Simulation summary

r2SCAN gives PbCdSeTe in R3m a calculated minimum vertical band gap of 1.186 eV.

PBEsol+D3(BJ) gives parascandolaite (potassium magnesium fluoride) (biaxial ε_∥ = +3.6%, (001) plane) a volume per atom of 13.0 Å³/atom. As measured, unstrained KMgF3 (Pm-3m) has a volume of 12.70 Å³/atom (diffraction).

PBE predicts that FeCoNi2B4 in Pm (-3.6% uniaxial strain along [100]) has a volume per atom of 7.8 Å³/atom.

PBEsol gives Sr2SnRuO6 in C2/m a net magnetic moment μ of 0.20 μB/atom.

PBEsol predicts that trigonal Cd3SeTe2 in P-3m1, No. 164 has an electronic density of states near the Fermi level (within about 0.2 eV) of 0.346 states/eV per atom.

SevenNet-l3i5 (machine-learned potential) predicts that trigonal SnSi2Ge3 in P3m1, No. 156 has a volume per atom of 24.2 Å³/atom.

r²SCAN+rVV10 gives cubic PtMg in Pm-3m, No. 221 (remark: doubtful: it includes the strain energy of another functional's geometry) a formation energy from the elements of -0.88 eV per atom. Measurements on PtMg (P213) find a formation enthalpy of -157 kJ/mol (give or take 0.022, at 298 K, by solution calorimetry).

PBE gives rhombohedral PdCaBr6 in R-3, No. 148 a volume per atom of 30.0 Å³/atom.